PbBeZn₂S₄ (P3m1, no. 156); DFT (r2SCAN); cell volume per atom: 21 Å³ per atom
Ti₂AlN MAX phase; DFT-LDA; cell volume per atom: 13 Å³ per atom
L12 TiRh₃, +3% axial strain in the [001] direction; DFT (PBEsol); cell volume per atom: 14 Å³ per atom [measured: unstrained TiRh3 (Pm-3m): volume 13.96 Å³/atom (diffraction)]
Mg₂CdBN₃ (P6₃/mmc, no. 194); GAM; cell volume per atom: 14 Å³ per atom